According to DFT-PBEsol, NaNCO (space group R3m) has a ΔH_f of -0.97 eV/atom. In experiments on NaNCO (R3m), the formation enthalpy is -405 kJ/mol (298.15 K, critically evaluated thermochemical data).
According to PET-OMAD-S (machine-learned potential), Pt₂In₃ (space group P3̄m1) has a ΔH_f of -0.48 eV/atom.